First-principles data

When Cu3Nb2O8 in P-1 is calculated with DFT (r2SCAN), the computed band gap E_g is 1.08 eV. Measurements on Cu3Nb2O8 (P-1) find a band gap of 2.5 eV (film, 145 nm, 295 K, UV-vis absorption edge).